Computed values

We ran r2SCAN meta-GGA on the (110) facet of tetragonal Mg2ZrTi [P4mm, No. 99] (6.3 Å thick layer) and found that its WF is 3.44 eV.
We ran MS0 on a (0001)-oriented film of CrAl3 (roughly 9 angstroms thick) and found that its magnetization M is 0.67 Bohr magnetons per atom.
We ran PBEsol+SOC on tetragonal U2Pd2In [P4/mbm, No. 127] and found that its electronic DOS in a window of about ±0.2 eV centered on the Fermi energy is 2.403 states/eV per atom, its largest local magnetic moment (spin contribution) is 1.601 μB and its magnitude of the largest atomic orbital magnetic moment is 2.160 μB. In experiments on U2Pd2In (P4/mbm), the ordered moment is 1.4 μB (for U).
When Ba6Sr2Mg [Cm] is calculated with PET-MAD-S 1.6 (machine-learned potential), the vt (polycrystal) is 1.245 km s⁻¹ and the Debye temperature from elastic constants is 107.7 K.